| Compound | Space group | System | Method | Remark | Result | observed |
|---|---|---|---|---|---|---|
| ordered CoGe0.25Si0.75 | No. 146 | neutral Co vacancy defect (next to 6 Co, 1 Ge and 6 Si), 32-atom cell, chemical potentials of the pure elements | PBEsol | doubtful: it includes the strain energy of another functional's geometry | formation energy 1.51 eV | - |
| C2HfSi | No. 160 | - | PBE | - | calculated energy gap 1.26 eV | - |
| CN3Zr4 | No. 47 | - | PBE | - | lattice parameter along the a axis 3.274 angstrom; lattice parameter b 4.614 angstrom; cell length c 6.549 angstrom | - |
| calcium chloride(111) | No. 225 | t_film = 15.3 Å | r2SCAN | - | calculated energy gap 5.58 eV | bulk CaCl2 (Pnnm): band gap 10.5 eV (single crystal, XPS and quantum yield) |
| ordered InP0.5As0.5 | No. 160 | - | PBE | - | volume per atom 28.0 Å3/atom | - |
| SnSeS | - | sheet | PBE | doubtful | electron affinity (EA) 5.18 eV | - |
| K2TaNbO6 | Pmm2 | Zr substituting for Ta, 1 in 4 | PBE | doubtful: the moment doesn't fit the electron count, so bands are partly filled on this k-mesh | M_tot per cell 0.832 μ_B; highest spin moment of any atom 0.056 μ_B | - |
| ordered Ge0.25Si0.75 | No. 166 | - | PBE | - | calculated largest Eg near the Fermi energy 0.586 eV; calculated ε(lowest unoccupied) − ε(highest occupied) 0.586 eV | - |
| LaLu | No. 187 | - | r2SCAN | - | ΔEf 0.09 eV per atom | - |
| fluorite-type lutetium dihydride(111) | No. 225 | t_film = 5.8 Å | PBE | - | E_vac − EF 2.85 eV | - |
| sphalerite zinc selenide(110) | - | t_film = 7.9 Å | PBE | - | E_vac − E_VBM 5.58 eV | ionisation energy 6.82 eV ((110) face) |
| wurtzite zinc oxide(10-10) | - | t_film = 11.4 Å | HSE06@PBE | - | E_vac − E_VBM 7.36 eV | ionisation energy 7.82 eV ((10-10) face) |
| alpha-gallium oxide | No. 167 | neutral O vacancy defect, supercell of 40 atoms | PBEsol | - | average outward breathing displacement of the defect's nearest neighbours -0.087 angstrom; max. displacement of host atoms 0.296 angstrom | - |
| Si2GeC | Ama2 | - | PET-OMAD-S (machine-learned potential) | - | excess enthalpy over a mechanical mixture of Ama2 SiGe and Ama2 SiC -135.7 meV per atom | - |
| ordered Si0.375Ge0.625 | No. 215 | - | PW91 | - | ΔEf 0.03 eV per atom | - |
| rock-salt potassium hydride(110) | - | t_film = 7.9 Å | HSE06 | - | calculated lowest direct band-gap energy E_dir 3.700 eV | - |
| MgSiO3 | C2/m | N substituting for O (site 3 of 3), 1 in 18 | HSE06@PBE | - | calculated ε(lowest unoccupied) − ε(highest occupied) 2.676 eV; M_tot per cell 1 μ_B; highest spin moment of any atom 0.279 μ_B | - |
| Li4RhH4 | I4/m | - | SevenNet-0 (machine-learned potential) | doubtful: it relaxed to a cell whose proportions differ from the given one's by over 8% | ΔEf -0.45 eV per atom | - |
| alpha-TiO | C2/m | (100) surface, 14.1 Å film | PBEsol | - | E_vac − EF 2.71 eV | TiO (phase not stated): work function 4.7 eV (photoemission spectroscopy) |
| L10 PdPt | P4/mmm | (101) surface, 11.2 Å film | PBE | - | E_vac − EF 5.45 eV | - |
| MoNi4Ti | No. 216 | neutral Mo-on-Ti antisite defect, supercell of 24 atoms | PBEsol | doubtful | M_tot per cell 2.929 μ_B | - |
| AlN3Sc2 | - | (10-10)-oriented film, around 8 Å thick, {211} surface in the parent cubic setting, substitutional Ga on the outermost Sc sites | r2SCAN+rVV10 | - | electron affinity (EA) 5.21 eV | - |
| As4CdIn4S(11-20) | No. 160 | t_film = 4.3 Å | HSE06 | - | E_vac − E_VBM 5.59 eV | - |
| Hg3SSe3Te2Zn3 | No. 157 | neutral native Hg interstitial, 36-atom cell, chemical potentials of the pure elements | MACE-MPA-0 (machine-learned potential) | - | formation energy 1.63 eV | - |